S2O2Cl5 (R3, #146), spin-restricted by r²SCAN+D4 → volume 24.4 Å³/atom
LiScAl2O5 (Cmcm) by DFT-r2SCAN → volume 8.7 Å³/atom
Ba2Sr2Fe4O11 (P4/mmm) by DFT-r2SCAN → volume 12.6 Å³/atom
Li3Y2MnAs4 (P-3m1, #164) by DFT-PBE → volume 20.5 Å³/atom
FeF3 (iron trifluoride) (R32, #155) by DFT-r2SCAN → volume 13.4 Å³/atom; vs observed: FeF3 (R-3c): volume 12.98 Å³/atom (diffraction)
In2SeS (R3m, #160) by DFT-r2SCAN → volume 29.1 Å³/atom
Y3Al11 (Immm, #71) by DFT-PBE → volume 19.6 Å³/atom
SrCuF4 (I4/mcm, #140) by DFT-r2SCAN → volume 14.1 Å³/atom; vs observed: volume 14.16 Å³/atom (diffraction)
Li3Ga2H8(BH4) (C2, #5) by DFT-r2SCAN → volume 10.9 Å³/atom
CsBCl4 (Pnma, #62) by r²SCAN+rVV10 → volume 27.8 Å³/atom
CsRh2As2 (I4/mmm, #139) by DFT-PBEsol → volume 23.1 Å³/atom
SrMnTc2O6 (P42/nmc, #137) by r²SCAN+U → volume 11.6 Å³/atom
AgNb3Te6 (P-62m, #189), spin-restricted by r²SCAN+rVV10 → volume 27.7 Å³/atom
LuPO4 (Cmcm) by DFT-PBE → volume 13.4 Å³/atom; vs observed: LuPO4 (I41/amd): volume 11.40 Å³/atom (diffraction)
Tl4CdO3 (P3m1) by DFT-r2SCAN → volume 22.6 Å³/atom
Sr2Ca3N6 (C2/m, #12) by DFT-r2SCAN → volume 18.2 Å³/atom
Cs2CuScBr6 (Fm-3m, #225) by r²SCAN+rVV10 → volume 30.1 Å³/atom
rocksalt zirconium monosulfide by r²SCAN+rVV10 → volume 17.7 Å³/atom; vs observed: ZrS (P4/nmm): volume 19.88 Å³/atom (diffraction)
CsGdZnSe3 (Cmcm, #63) by r²SCAN+rVV10 → volume 30.1 Å³/atom; vs observed: volume 30.14 Å³/atom (153 K, diffraction)
(PHF2)(PF3) (P1) by r²SCAN+D4 → volume 15.3 Å³/atom
sanguite (potassium trichlorocuprate(II)) (P21/c, #14) by DFT-r2SCAN → volume 24.2 Å³/atom; vs observed: volume 24.06 Å³/atom (diffraction)
BaAuBO3 (Cmcm, #63) by DFT-r2SCAN → volume 15.8 Å³/atom
Ba3ClF5 (P21/m) by DFT-PBE → volume 20.4 Å³/atom
SrGeF6 (R-3) by DFT-HSE06 → volume 18.0 Å³/atom
Sr3GaN3 (P63/m, #176) by r²SCAN+rVV10 → volume 18.9 Å³/atom; vs observed: volume 19.25 Å³/atom (235 K, diffraction)
Rb2NiCl6 (Fm-3m) by DFT-PBE → volume 28.4 Å³/atom
CaMnGe (P63/mmc) by DFT-r2SCAN → volume 21.9 Å³/atom; vs observed: CaMnGe (P4/nmm): volume 21.53 Å³/atom (diffraction)
TaPdAl (P-62c) by DFT-r2SCAN → volume 16.0 Å³/atom
KLaCu2Sb2 (P-3m1, #164) by DFT (LDA) → volume 25.2 Å³/atom
LaMg2H7 (P41212, #92) by DFT-r2SCAN → volume 10.6 Å³/atom
In3GaS4 (P-6m2, #187) by DFT-r2SCAN → volume 26.2 Å³/atom
HfSnO4 (I41/a, #88) by r²SCANh → volume 11.2 Å³/atom